First-principles data

HSE06 run on Sr2ScNbO6 (P21/c) finished: average volume per atom = 13.0 Å³ per atom
r²SCAN run on Fe14MnGe (Cmmm) finished: average volume per atom = 11.9 Å³ per atom
r²SCAN run on BeZnS2 (Pca21) finished: average volume per atom = 16.8 Å³ per atom
r²SCAN run on Mg7La4Ge6 (C2/m) finished: average volume per atom = 23.8 Å³ per atom; vs observed: volume = 23.76 Å³/atom (296 K, diffraction)
HSE06 run on Y2ScAlO6 (P21/c) finished: average volume per atom = 11.2 Å³ per atom
r²SCAN run on SnGeSi2H4 (Pm) finished: average volume per atom = 19.3 Å³ per atom
r2SCAN+rVV10 run on 1T-iron ditelluride finished: average volume per atom = 24.7 Å³ per atom; vs observed: FeTe2 (Pnnm): volume = 21.44 Å³/atom (diffraction)
r²SCAN run on FeMoTa4 (P4/mmm) finished: average volume per atom = 16.4 Å³ per atom
HSE06 run on wurtz-stannite CdLi2GeO4 finished: average volume per atom = 11.7 Å³ per atom; vs observed: volume = 11.65 Å³/atom (diffraction)
r²SCAN run on niobium diantimonide (NbSb2) (C2/m) finished: average volume per atom = 22.9 Å³ per atom; vs observed: volume = 22.25 Å³/atom (130 K, diffraction)
r2SCAN+rVV10 run on In4Rb2Se7 (P31c) finished: average volume per atom = 33.7 Å³ per atom
r²SCAN run on AlMnPt2 (I4/mmm) finished: average volume per atom = 14.5 Å³ per atom
r²SCAN run on GaSbTe (Pnma) finished: average volume per atom = 31.5 Å³ per atom
r²SCAN run on Cu6Ca2P5 (I4/mmm) finished: average volume per atom = 15.0 Å³ per atom
r²SCAN run on MnCa2N3 (C2/c) finished: average volume per atom = 13.4 Å³ per atom
r²SCAN run on MgSm2Ge2 (Cmmm) finished: average volume per atom = 23.6 Å³ per atom